First-principles data

At the SCAN level, Hf₂N₄TiW (P2/m) (remark: doubtful: it includes the strain energy of another functional's geometry) shows a formation energy of -1.44 eV per atom.
At the DFT-PBE level, CuPd₃ (Cmmm) (biaxially strained by -0.8% in the (001) plane) (remark: doubtful) shows an E_strain of 1.658 meV atom⁻¹.
At the DFT-PBEsol level, NbO₆SnSr₂ (P4/mmm) (P = 2 GPa) shows a length of lattice vector a of 4.033 Å, a unit-cell parameter c of 8.116 Å, a ρ_calc of 6.073 g/cm^3, an average nearest-neighbor distance ⟨dNN⟩ of 2.178 Å and a mean distance between the tin site and the 6 closest atoms of 2.031 Å.
At the DFT-PBE level, MgZnO2 (Pmn21) (-1% uniaxial strain along [010]) shows a lowest ω_opt(Γ) (< 0 if imaginary) of 112.2 cm⁻¹.
According to GFN1-xTB (tight binding), C₈PbSi₇ (R3m) has an atomic volume of 11.9 Å^3/atom.
According to SevenNet-0 (machine-learned potential), Al₄BN₆Sc (P3m1) has an atomic volume of 10.5 Å^3/atom.
At the MACE-MPA-0 (machine-learned potential) level, AsGaPTl (Pmm2) shows an atomic volume of 25.7 Å^3/atom.
At the PET-MAD-S 1.6 (machine-learned potential) level, GePb (P6₃/mmc) (remark: doubtful: it relaxed to a cell whose proportions differ from the given one's by over 8%) shows an atomic volume of 27.0 Å^3/atom.
According to DFT-PBEsol, GeO₈Si₂Sn (C2) (ε_[100] = -0.8%, uniaxial) has an atomic volume of 15.3 Å^3/atom.
According to WC, a freestanding sheet of Hf₂PTe₂ (fixed Ti₂Te₂P cell) has a theoretical band gap of 0.00 eV.
At the EAM (force field) level, AgAlCo (F4̄3m) (remark: not the ground state) shows an atomic volume of 17.5 Å^3/atom.
According to optB88-vdW, ordered Mo₀.₅W₀.₅S₂ (P6̄m2) (biaxially strained by +1% in the (0001) plane) has a theoretical band gap of 0.72 eV. As measured, unstrained Mo0.5W0.5S2 (alloy, P63/mmc) has a band gap of 1.4 eV (photoluminescence at ambient conditions).
According to GFN1-xTB (tight binding), Al₃AsP₂ (P3m1) (biaxially strained by -1.6% in the (0001) plane) has an E_strain of 5.308 meV atom⁻¹ and an average in-plane stress (σxx + σyy)/2 (tensile > 0) of -2.547 GPa.
At the DFT-PBEsol level, C₂HgPbTi₄ (P6̄m2) (biaxially strained by -0.5% in the (112̄0) plane) shows a length of lattice vector a of 3.126 Å, a unit-cell parameter c of 13.81 Å, a ρ_calc of 8.822 g/cm^3, an average nearest-neighbor distance ⟨dNN⟩ of 2.325 Å, a shortest Pb nearest-neighbour distance of 2.989 Å and a maximum first-shell bond length around lead of 3.144 Å.
According to PET-OMat-S (machine-learned potential), Ni₃Pd (Cmmm) has an atomic volume of 12.0 Å^3/atom.
According to DFT-PBEsol, BCoFe (Ima2) has an atomic volume of 8.5 Å^3/atom.